DFT results

- GaPd₄Y₅ in P4/mmm: PET-OMat-S (machine-learned potential) shear modulus (Hill average) 32.47 GPa, Young's modulus (Hill average) 86.04 GPa, elastic constant C11 124.3 GPa, elastic constant C12 60.34 GPa, elastic constant C13 61.77 GPa, elastic constant C33 121.0 GPa
- Al₂CoRu₂ in I4/mmm: PET-OMat-S (machine-learned potential) volume 13 Å³ per atom
- Cu₂HgI₄ (copper(I) tetraiodomercurate(II)) in P4̄2m, mercury-site aluminum (AlHg), site fraction 1/4: EV93 calculated widest gap near the Fermi level 0.571 eV, calculated gap between filled and empty levels 0.000 eV [experiment: Cu2HgI4 (I-42m): band gap 1.96 eV (film, optical measurement)]
- CeSiO₄ (cerium(IV) silicate) in I4₁/amd: DFT-PBEsol calculated smallest direct gap 1.617 eV